First-principles data

ZnHgSSe (space group R3m), +1% biaxial strain in the (0001) plane, other dimensions held | PET-OMAD-S+D3(BJ) (machine-learned potential) | energy relative to the unstrained structure: 2.079 meV per atom | mean in-plane normal stress in the tension-positive convention: 1.408 GPa
zinc blende cadmium telluride | PET-OMat-S (machine-learned potential) | average volume per atom: 36 A^3/atom; vs lab value: volume 34.01 Å³/atom (diffraction)
Ba2FeNbO6 (barium iron niobate) (space group P4/mmm), +1% biaxial strain in the (001) plane | DFT (PBEsol) | strain along the (001) plane normal: -1.038 %
ordered Rb0.5Li0.5Au (space group P4/mmm), at 2 GPa | BLYP | D(E) averaged from about 0.2 eV below to about 0.2 eV above EF: 0.170 states/eV per atom
rock salt zirconium nitride | DFT-LDA | electronic density of states at the Fermi level N(EF): 0.328 states/eV per atom | mean Fermi velocity ⟨vF⟩: 10.42 10⁵ m/s
Cd2ZnSe3 (space group I-4m2) | r2SCAN meta-GGA | B0: 56 GPa
Sr2AlTaO6 (space group P4/mmm) | DFT (PBE) | a-axis length: 3.962 Å | c-axis lattice parameter: 7.891 Å | calculated density: 6.423 g/cm^3 | mean nearest-neighbour (NN) spacing: 2.103 Å | minimum distance from Sr to its nearest neighbors: 2.613 Å | maximum first-shell bond length around strontium: 2.992 Å
CoCu2Al (space group P2/m) | DFT (PBE) | calculated density: 7.343 g/cm^3 | mean nearest-neighbour (NN) spacing: 2.482 Å | a-axis length: 4.071 Å | b-axis length: 2.838 Å | c-axis lattice parameter: 4.226 Å | conventional-cell β: 99.46 deg